- HfSSe [P2/m], -1.5% biaxial strain in the (100) plane: PBE+D3(BJ) frequency of the lowest Γ-point optical mode (negative values denote imaginary frequencies) 60.71 cm^-1
- marcasite-type RuSb2 [Pnnm]: GGA-PBEsol average volume per atom 21.0 Å³/atom [lab value: volume = 21.05 Å³/atom (diffraction)]
- willemite-II silicon nitride [I-43d], ε = +2% along [111], all other strain components zero: GGA-PBEsol calculated lowest direct bandgap 3.978 eV [lab value: unstrained Si3N4 (γ, spinel, Fd-3m): band gap = 5.05 eV]
- HfZrGeSiO8 [I-4], uniaxial [100] strain of +2.25%: GGA-PBE (remark: doubtful) effective mass of electrons 1.53 m₀
- ZrSi4CGe4 [R3m]: MS2 (remark: doubtful: it includes the strain energy of another functional's geometry) formation energy from the elements 0.31 eV per atom
- TaMn2 Laves phase: GGA-PBE net magnetization 0.30 μ_B/atom
- SiSn [P3m1]: RPBE (remark: doubtful: it includes the strain energy of another functional's geometry) formation energy from the elements 0.22 eV per atom
- GeVCO5 [P31]: PBE+U net magnetization 0.12 μ_B/atom
- Zn5Se2Te3 [I-4m2]: PET-OMAD-S (machine-learned potential) formation energy from the elements -0.49 eV per atom
- MgTaNbO6 [P-421m], -0.8% uniaxial strain along [001]: optB86b-vdW calculated lowest direct bandgap 2.439 eV
- BiSbSe2Te, 2D sheet, biaxial in-plane strain ε = +1%: SCAN ionization potential (IP) 5.90 eV
- TaRuNi2 [P4/mmm]: GGA-PBE Debye temperature derived from elastic moduli 419.0 K
- CrMoO6, sheet: LDA (remark: doubtful) ionization potential (IP) 8.51 eV
- HgZn5Se6 [Pm], (001) in-plane biaxial strain of +2%: mBJ reciprocal of the direction-averaged inverse hole effective mass 0.454 m₀
- FeCoCuPb [F-43m]: WC (remark: doubtful) average DOS within approximately ±0.2 eV of the Fermi level 0.433 states/eV per atom, spin polarization near EF -7.60 %
- monoclinic trinickel tetraselenide: r²SCAN average DOS within approximately ±0.2 eV of the Fermi level 0.521 states/eV per atom